Q: What does r²SCAN give for Hf2ZrTiSi4 [Pm]?
A: The density of states within about 0.2 eV of the Fermi level is 0.234 states/eV per atom.

Q: What does GGA-PBE give for MgCdZn2O4 [P3m1] (-1% biaxial strain in the (11-20) plane)?
A: The calculated band gap is 0.62 eV.

Task: estimate the rev-vdW-DF2 result for rhombohedral Zr₃HfC₃N [R3m, rhombohedral] ((0001) in-plane biaxial strain of +2.4%).
Answer: density of states within about 0.2 eV of the Fermi level 0.154 states/eV per atom

Q: What does MS2 give for Ag2CoSn [P4/nmm] (+3.6% shear strain between [001] and [110])?
A: The density of states within about 0.2 eV of the Fermi level is 0.347 states/eV per atom.

Task: estimate the LDA result for beta-tin-type indium(III) antimonide [I4̄m2, tetragonal] ((001) in-plane biaxial strain of +1%).
Answer: calculated band gap 0.00 eV
Experiment gives unstrained InSb (zinc blende, F-43m) a band gap of 0.24 eV.

Q: What does MACE-MPA-0 (machine-learned potential) give for Sr4MgTi3O10 [I4/mmm]?
A: The formation energy is -2.90 eV/atom.

Q: What does GGA-PBEsol give for an isolated sheet of MoSnS₂Se₂?
A: The work function is 5.38 eV.

Q: What does vdW-DF-C09 give for cubic AgWK₂Br₆ [Fm3̄m, cubic] (P = 1 GPa)?
A: The calculated band gap is 0.00 eV.